Simulation summary

tetragonal TaW4Cr4 [I4/mmm], 12 GPa | r2SCAN | mean atomic volume: 13.7 Å^3/atom
CdZnSe2 [Pna21] | Stillinger-Weber (force field) | mean atomic volume: 25.1 Å^3/atom
monoclinic Al3GaBP5 [Cm], -1% uniaxial deformation along [001] | r2SCAN | mean atomic volume: 18.4 Å^3/atom
WNi7 [I4/mmm] | PBEsol | mean atomic volume: 11.0 Å^3/atom
AuPbSb [F-43m] | optB88-vdW | mean atomic volume: 28.8 Å^3/atom
monoclinic CaTiP2O8 [C2/m], (100) biaxial strain, ε = +3.6% | SevenNet-l3i5 (machine-learned potential) | mean atomic volume: 13.4 Å^3/atom
tetragonal Mn3Co4Si [P4/mmm] | SevenNet-l3i5 (machine-learned potential) (remark: doubtful: it relaxed to a cell whose proportions differ from the given one's by over 8%) | mean atomic volume: 11.0 Å^3/atom
tetragonal ordered Ba3Si0.5Ge0.5O [I-42m], +1.5% uniaxial deformation along [110] | mBEEF | mean atomic volume: 31.3 Å^3/atom
orthorhombic Rb2Ag2HfO4 [C222] | r2SCAN | mean atomic volume: 21.1 Å^3/atom
hexagonal NaICl2 [P6_3/mmc] | r2SCAN | mean atomic volume: 31.9 Å^3/atom
tetragonal SrNbNO2 [I4/mcm] | PET-MAD-S 1.6 (machine-learned potential) | mean atomic volume: 13.0 Å^3/atom
monoclinic C18H10Cl2O2Se2 [P2_1/c] | r²SCAN+D4 | mean atomic volume: 11.5 Å^3/atom
SrCu4Sn2 [I4/mcm], -1.2% biaxial strain in the (001) plane | HSE12s | mean atomic volume: 18.8 Å^3/atom
cubic K2AgRhCl6 [Fm-3m] | r2SCAN | mean atomic volume: 24.8 Å^3/atom
hexagonal Fe6BSi2 [P-62m], (0001) biaxial strain, ε = +3% | r2SCAN | mean atomic volume: 11.0 Å^3/atom
monoclinic Y4CNS2 [P2/m] | HSE03 | mean atomic volume: 18.2 Å^3/atom
orthorhombic NiAgCuAl [Pmmm], (001) biaxial strain, ε = +1% | r2SCAN | mean atomic volume: 13.3 Å^3/atom
Ti3Cu [Pm-3m] | EAM (force field) | mean atomic volume: 16.4 Å^3/atom; vs measured: Ti3Cu (P4/mmm): volume = 15.53 Å³/atom (diffraction)
trigonal MoZrSeTe3 [P3m1] | rVV10 | mean atomic volume: 27.7 Å^3/atom
rhombohedral Al4BN4P [R3m], 1 GPa | PET-OMAD-S (machine-learned potential) | mean atomic volume: 10.8 Å^3/atom
tetragonal TaRu, -1.5% uniaxial deformation along [001] | PBEsol | mean atomic volume: 15.4 Å^3/atom; vs measured: unstrained TaRu (P4/mmm): volume = 15.37 Å³/atom (diffraction)
tetragonal Nb8Re [I4/mmm] | GFN1-xTB (tight binding) | mean atomic volume: 18.4 Å^3/atom
trigonal In3Ga3P2As4 [P3m1], (11-20) biaxial strain, ε = +0.8% | r2SCAN | mean atomic volume: 25.0 Å^3/atom
tetragonal BiInOS2 [P4/nmm] | MACE-MPA-0+D3(BJ) (machine-learned potential) | mean atomic volume: 19.8 Å^3/atom